Simulation summary

Within r2SCAN+rVV10, WOF3 (Cmcm) (ε_biax = +2.4% in the (100) plane) is found to have a cell parameter along the b axis of 5.646 angstrom, a cell length c of 5.630 angstrom, a D_calc of 6.652 g/cm^3, an average nearest-neighbor distance of 1.909 angstrom, a maximum first-shell bond length around tungsten of 2.124 angstrom and a strain component in the direction normal to (100) of -0.739 %. Within r2SCAN, calcium metavanadate (C2/m) (ε_biax = -1.5% in the (001) plane) is found to have a cell parameter along the b axis of 3.581 angstrom, a cell length c of 7.219 angstrom, a D_calc of 3.150 g/cm^3, an average nearest-neighbor distance of 1.770 angstrom, a min. O–1NN distance of 1.621 angstrom and a maximum first-shell bond length around oxygen of 2.006 angstrom. As measured, CaV2O6 (C2/m) has a = 10.049, b = 3.671, c = 7.033 Å (powder XRD, on the paper's own axes). Within HSE06, CsAlSe3 (Cc) (ε_biax = +0.8% in the (001) plane) is found to have a cell parameter along the b axis of 13.45 angstrom, a D_calc of 3.723 g/cm^3 and an average nearest-neighbor distance of 2.646 angstrom. Within r2SCAN+D3(BJ), orthorhombic silicon(IV) selenide (under 1 GPa pressure) (remark: doubtful: two programs disagree under rev-vdW-DF2) is found to have a cell parameter along the b axis of 9.359 angstrom and a dilatation ΔV/V of -6.353 %. In the lab, SiSe2 (Ibam) shows a = 5.998, b = 9.669, c = 5.851 Å (diffraction, on the paper's own axes). VNO2F6 (Cmmm) (under 2 GPa pressure) was studied in r2SCAN+D3(BJ) (remark: doubtful), where its cell parameter along the b axis equals 6.410 angstrom, its min. N–1NN distance equals 1.113 angstrom, its maximum first-shell bond length around nitrogen equals 1.113 angstrom and its dilatation ΔV/V equals -7.606 %. Within PBEsol, NaAgSe (Cmme) (remark: doubtful) is found to have a cell parameter along the b axis of 8.170 angstrom. Within HSE06+D3, Be2F3I (Cm) is found to have a cell parameter along the b axis of 4.628 angstrom, a D_calc of 2.774 g/cm^3, an average nearest-neighbor distance of 1.700 angstrom and a lattice angle β of the conventional cell of 109.9 deg. Within r2SCAN, mercuric molybdate (C2/c) is found to have a cell parameter along the b axis of 6.136 angstrom, a cell length c of 5.139 angstrom, a D_calc of 7.241 g/cm^3, an average nearest-neighbor distance of 1.845 angstrom and a lattice angle β of the conventional cell of 111.6 deg. When it is measured, a = 11.282, b = 6.055, c = 5.154 Å (structure determination, on the paper's own axes). Within PBEsol, PdTeO4 (C2/c) (remark: doubtful) is found to have a cell parameter along the b axis of 7.078 angstrom. Within PBEsol, CsClF2 (C2/m) is found to have a cell parameter along the b axis of 4.846 angstrom, a D_calc of 3.043 g/cm^3, an average nearest-neighbor distance of 2.142 angstrom and a lattice angle β of the conventional cell of 104.4 deg. RbAsF4 (C2) was studied in PBEsol, where its cell parameter along the b axis equals 4.725 angstrom, its cell length c equals 6.474 angstrom, its D_calc equals 3.459 g/cm^3, its average nearest-neighbor distance equals 2.013 angstrom and its average distance from Rb to its 8 nearest neighbors equals 2.965 angstrom. SeS2 (C2) (+1.5% uniaxial strain along [010]) was studied in r2SCAN+D3(BJ) (remark: doubtful: two programs disagree under rev-vdW-DF2), where its cell parameter along the b axis equals 4.401 angstrom. Te2O3F2 (P-1) (ε_biax = +2% in the (001) plane) was studied in r2SCAN+D3(BJ), where its cell parameter along the b axis equals 6.367 angstrom, its cell length c equals 6.809 angstrom, its D_calc equals 5.446 g/cm^3, its average nearest-neighbor distance equals 1.914 angstrom, its min. O–1NN distance equals 1.882 angstrom and its maximum first-shell bond length around oxygen equals 2.127 angstrom. Experiment gives Te2O3F2 (P-1) a = 5.153, b = 6.257, c = 6.888 Å (single crystal, single-crystal X-ray diffraction, on the paper's own axes). Within r2SCAN, InSnF5 (Immm) (remark: doubtful: two programs disagree under PBEsol) is found to have a cell parameter along the b axis of 7.668 angstrom. Sn3S2Se (Cmcm) was studied in r2SCAN (remark: doubtful), where its cell parameter along the b axis equals 18.02 angstrom. Within PBEsol, B19 AuCd (Pmma) (remark: doubtful) is found to have a cell parameter along the b axis of 3.071 angstrom and a cell length c of 4.983 angstrom. Experiment gives AuCd (Pmma) a = 4.766, b = 3.151, c = 4.859 Å (on the paper's own axes). divanadium pentoxide (P-1) was studied in rVV10, where its cell parameter along the b axis equals 6.621 angstrom, its D_calc equals 3.274 g/cm^3 and its average nearest-neighbor distance equals 1.686 angstrom. In experiments on V2O5 (Pmmn), the density is 3.36 g/cm³ (293 K). orthorhombic indium(II) sulfide was studied in r2SCAN+D3(BJ), where its cell parameter along the b axis equals 10.70 angstrom, its cell length c equals 3.953 angstrom, its D_calc equals 5.126 g/cm^3, its average nearest-neighbor distance equals 2.519 angstrom and its d_min(In–any atom) equals 2.519 angstrom. In experiments on InS (Pnnm), a = 4.443, b = 10.642, c = 3.94 Å (diffraction, on the paper's own axes) and the density is 5.18 g/cm³. Tl2HSeBr (P21/m) was studied in r2SCAN (remark: doubtful: two programs disagree under PBEsol), where its cell parameter along the b axis equals 4.834 angstrom. Within HSE06+D3, PNO2F6 (Cmmm) (remark: doubtful: two programs disagree under rVV10) is found to have a cell parameter along the b axis of 7.125 angstrom. Cu2SnSiO6 (Pmm2) was studied in HSE06 (remark: not the ground state; doubtful: two programs disagree under PBEsol), where its cell parameter along the b axis equals 8.794 angstrom. Within r2SCAN+D3(BJ), BSe (Fmm2) (remark: doubtful) is found to have a cell parameter along the b axis of 14.50 angstrom. Co4CuAgAl2 (Cmmm) was studied in r2SCAN (remark: doubtful: two programs disagree under PBEsol), where its cell parameter along the b axis equals 7.195 angstrom.